formula & symmetry & case & method & remark & result & measured \\
\hline
Sn2SiGe3 & P3m1 & - & GGA-PBEsol & without LO-TO splitting & top zone-centre optical mode 370 cm⁻¹ & - \\
MoSe2 & - & P substituting for Se in a sheet, 4.17% P & HSE03 & - & calculated largest spacing between adjacent energy levels near the Fermi level 1.554 eV; calculated energy gap between occupied and unoccupied states 0.212 eV; largest local spin magnetic moment μ_spin 0.212 μ_B & - \\
Au2 Mg1 Pb1 Sn2 & R3m & - & GGA-PBEsol & - & unit-cell parameter a 4.599 Å; unit-cell parameter c 23.84 Å & - \\
Cr1 Ge2 Mn1 & Fm-3m & (110) facet, 8.2 Å film & GGA-PBE & - & net spin moment 0.91 μB/atom & - \\
Ca3PI3 & Pm-3m & neutral I-on-P antisite, 28-atom cell, from the pure elements & GGA-PBE & - & energy of formation 0.03 eV & - \\
Mg2Cd4SeTe5 & Cm & - & GGA-PBEsol & - & mass per unit volume 5.122 g cm⁻³; mean nearest-neighbour (NN) spacing 2.731 Å; unit-cell parameter a 23.45 Å; lattice constant b 4.540 Å; unit-cell parameter c 7.402 Å; β (conventional cell) 90.03 deg & - \\
Bi4 S3 Se3 & - & two-dimensional (2D) nanosheet & r2SCAN+rVV10 & - & calculated energy band gap 1.32 eV & - \\
Ge1 Mg1 O3 & C2/m & (100) facet, 11.6 Å film & HSE06@PBE & - & calculated energy band gap 3.38 eV & bulk Ge1 Mg1 O3 (Pbca): optical gap = 5.68 eV (polycrystal, 295 K, diffuse reflectance) \\
N5 Nb1 Ti2 Zr2 & C2/m & - & GGA-PBEsol & - & formation enthalpy -1.79 eV per atom & - \\
C2 Si1 Ti1 & P6_3mc & - & GGA-PBEsol & - & electron effective mass 0.70 m₀ & - \\
rock-salt GaN & Fm-3m & (001) surface, 12.8 Å film & HSE & - & calculated energy band gap 1.17 eV & bulk GaN (wurtzite, P63mc): band gap = 3.44 eV (300 K) \\
Al5 Ga1 N6 & P31m & (10-10) facet, 4.7 Å film & r²SCAN & - & surface energy 2.58 J m⁻² & - \\
L12 Fe3Ni & Pm-3m & - & GGA-PBEsol & doubtful & spin polarisation of the electronic states near the Fermi level -19.43 % & - \\
Al2 Co1 & I4/mmm & - & GGA-PBEsol & - & calculated energy band gap 0.00 eV & - \\
Al1 As1 In1 Sb1 & R3m & - & GGA-PBE & - & unit-cell parameter a 3.934 Å; unit-cell parameter c 21.38 Å; mass per unit volume 5.883 g cm⁻³; mean nearest-neighbour (NN) spacing 2.768 Å; minimum interatomic distance 2.602 Å & - \\
Cd1 O3 Ti1 & R3c & - & r²SCAN & - & calculated energy band gap 2.98 eV & Cd1 O3 Ti1 (phase not stated): band gap = 2.8 eV \\
Li3 Pb1 & Fm-3m & v_Pb[0], 32-atom cell, Pb-rich & r²SCAN & - & energy of formation 1.61 eV & - \\
Cd2 Hg1 Mg2 Te6 Zn1 & C2 & - & r²SCAN & - & bulk modulus B 41 GPa & - \\
BiSb3Te6 & Cm & sheet, 2 layers & LDA & - & cleavage energy E_cl 0.40 J m⁻² & - \\
Bi2 Ga1 In1 & P-4m2 & (001) facet, 14.3 Å film & PBE+D3(BJ) & doubtful: it includes the strain energy of another functional's geometry & surface energy 0.47 J m⁻² & - \\
Ge1 Hf1 N8 Si4 & R3m & - & GFN1-xTB (tight binding) & - & hole conductivity effective mass (directional harmonic mean) 1.052 m₀; G_H 140.3 GPa; Hill-averaged Young's modulus 342.1 GPa; C11 403.8 GPa; C12 91.31 GPa; C13 115.5 GPa & - \\
Nb1 S1 Te1 & R3m & - & rev-vdW-DF2 & - & atomic volume 23.6 Å³/atom & - \\
C3 Si1 & R3m & (11-20) facet, 7.1 Å film & MEAM (force field) & - & surface energy 2.90 J m⁻² & - \\
Al1 Ga2 N3 & P3m1 & (11-20) facet, 8.0 Å film & r2SCAN+rVV10 & - & calculated minimum direct band gap 2.002 eV & Al1 Ga2 N3 (alloy, P63mc): band gap = 4.09 eV (film, photoluminescence peak) \\
Ca1 Cl4 Sr1 & R-3m & - & rev-vdW-DF2 & - & formation enthalpy -2.67 eV per atom & - \\
AlB2-type ScB2 & - & (11-20) facet, 4.7 Å film & LDA & - & work function Φ 3.94 eV & work function = 5 eV (single crystal, (11-20) face, synchrotron X-ray photoemission) \\
C2 Ge3 S2 & P3 & Sb_S (3-fold site), 1 in 8 & optB88-vdW & - & electronic density of states near the Fermi level (within about 0.4 eV) 0.138 states/eV per atom & - \\
S2 Se1 Ti3 & P-6m2 & - & GGA-PBE & - & electronic density of states near the Fermi level (within about 0.4 eV) 0.374 states/eV per atom & - \\
B2 LiPd & - & Pt_Pd, 1 in 16 & vdW-DF2 & doubtful: it includes the strain energy of another functional's geometry & ΔE_sub -0.19 eV & - \\
In2GaP2As & Imm2 & - & GGA-PBEsol & - & unit-cell parameter a 4.103 Å; lattice constant b 12.27 Å; unit-cell parameter c 5.816 Å; mass per unit volume 4.948 g cm⁻³; mean nearest-neighbour (NN) spacing 2.437 Å; minimum interatomic distance 2.357 Å & - \\
Ge5 Si1 V1 W2 & Cm & - & GGA-PBEsol & - & mean interatomic distance between silicon and its 10 nearest neighbouring atoms 2.663 Å; mean interatomic distance between germanium and its 10 nearest neighbouring atoms 2.691 Å & - \\
C1 Ge1 Si2 & Pmn2_1 & - & GFN1-xTB (tight binding) & - & electronic density of states near the Fermi level (within about 0.4 eV) 0.107 states/eV per atom & - \\